First-principles data

formula  space group  case  functional  computed band gap [eV]  experiment
orthorhombic FeCsO$_2$  -  -  HSE  4.83  -
titanium tungsten sulfide Ti$_6$W$_7$S$_{26}$  Cm  NSP calculation  r²SCAN+rVV10  0.00  -
ReO3-type AlF$_3$  -  -  HSE  10.12  AlF3 (R-3c): band gap 11.0 eV (approximate value)
ordered Cd$_{0.5}$Zn$_{0.5}$Se  I-42d  -  r²SCAN  1.36  Cd0.5Zn0.5Se (alloy, F-43m): band gap 2.1 eV (experimental value quoted from Adachi's 2009 compilation)
N$_2$H$_8$Rb$_3$Al$_4$TaF$_{22}$  P1  -  GW (G0W0@r²SCAN)  9.86  -
intermetallic Co$_4$NiIr$_5$  P2/m  -  r²SCAN  0.00  -
Al$_2$N$_{10}$  R-3m  -  HSE  2.94  -
hafnium niobium carbide Hf$_5$NbC$_6$  C2/m  -  r²SCAN  0.00  -
yttrium indium nitride YInN$_2$  Pna2$_1$  -  r²SCAN  1.91  -
chalcopyrite SnBeP$_2$  -  -  HSE  1.64  -
Li$_5$AsH$_2$  Cmmm  -  HSE  0.94  -
SnFeSe$_2$O$_6$  P-1  -  r²SCAN+U+rVV10  0.79  -
SbICl$_6$  C2/m  -  G0W0 with spin-orbit coupling  2.80  -
calcium copper oxide Ca$_2$Cu$_3$O$_5$  Cmmm  -  r²SCAN+U  1.29  -
silver zinc oxide Ag$_2$Zn$_2$O$_5$  P2/c  -  r²SCAN  1.29  -
B6C2F12  R-3  -  HSE  8.32  -
CuInSnGeAs4  I-4  -  HSE06 with spin-orbit coupling  0.00  -
strontium gallium tantalum oxide Sr$_2$GaTaO$_6$  I4/m  -  HSE  5.69  -
Co3Ni2Cu8  R-3m  -  r²SCAN  0.00  -
barium thorium tin oxide Ba$_2$ThSnO$_6$  R-3  -  HSE  5.68  -
silver aluminum oxide AgAlO$_2$  C2/m  -  r²SCAN  1.56  AgAlO2 (β, cristobalite type): band gap 2.95 eV
platinum tungsten chloride PtWCl$_6$  P-1  -  r²SCAN+rVV10  1.14  -
platinum chromium oxide Pt$_2$Cr$_3$O$_7$  P3  -  r²SCAN  0.00  -
NiBi$_2$SiS$_6$  P-1  -  r²SCAN+rVV10  0.83  -
niobium tungsten boride NbWB$_2$  I4$_1$md  -  r²SCAN  0.00  -
barium yttrium sulfide Ba$_2$Y$_2$S$_5$  P2$_1$/m  -  HSE  2.38  -
NaLiHgO2  P4/nmm  -  HSE  3.96  -
B8 MgO  -  -  r²SCAN+U  5.34  MgO (rock salt, Fm-3m): band gap 7.7 eV
K$_8$SrMgW$_4$ReO$_{24}$As  P1  NSP calculation  HSE  4.21  -
aluminum tin arsenide Al$_2$SnAs$_2$  P2$_1$/c  -  r²SCAN+rVV10  0.00  -
copper cadmium oxide CuCd$_4$O$_5$  C2/m  -  r²SCAN+U  0.19  -
AlSi$_2$C$_2$N  Cmc2$_1$  -  HSE  3.70  -